cubic NbRhCu₄ (F4̄3m, no. 216), at 6 gigapascals
functional: DFT-LDA
density of states within about 0.2 eV of the Fermi level: 0.306 states/eV per atom

AgGaSe2 (P-4m2)
functional: r2SCAN0
computed band gap: 1.83 eV
expt.: AgGaSe2 (I-42d): band gap 1.7 eV (optical absorption edge)

trigonal Ba₃Bi₂ (P3̄m1, no. 164)
functional: HSE12s
volume: 46.8 Å³/atom

Si4GeSn3 (R3m), -1% biaxial strain in the (0001) plane
functional: PET-OMAD-S (machine-learned potential)
energy relative to the unstrained cell: 1.622 meV/atom
mean in-plane stress, positive in tension: -1.056 GPa

tetragonal HfAu₅Al (P4/mmm, no. 123)
functional: DFT (r2SCAN)
resistivity from phonons at 300 K (in the basal plane): 29.29 μΩ cm
resistivity from phonons at 300 K (along c): 27.50 μΩ cm
electron-phonon coupling constant λ: 0.668
electrons' mean free path at 300 K: 4.522 nm

monoclinic Ga₃BiSeTe₅ (Cm, no. 8)
functional: r2SCAN+SOC
remark: doubtful: it includes the strain energy of another functional's geometry
formation energy: -0.28 eV/atom

rhombohedral CaSc₂ZrO₆ (R3, no. 146)
functional: DFT (PBEsol)
elastic constant C13: 96.71 GPa
elastic constant C33: 212.3 GPa
elastic constant C44: 71.14 GPa
Poisson's ratio (Hill average): 0.303
longitudinal speed of sound in a polycrystal: 7.748 km/s
transverse speed of sound in a polycrystal: 4.119 km/s

rhombohedral ordered Mg₀.₂₅Cd₀.₅Zn₀.₂₅O (R3m, no. 160)
functional: hybrid DFT (HSE06)
remark: without LO-TO splitting
highest zone-center phonon frequency: 615 cm-1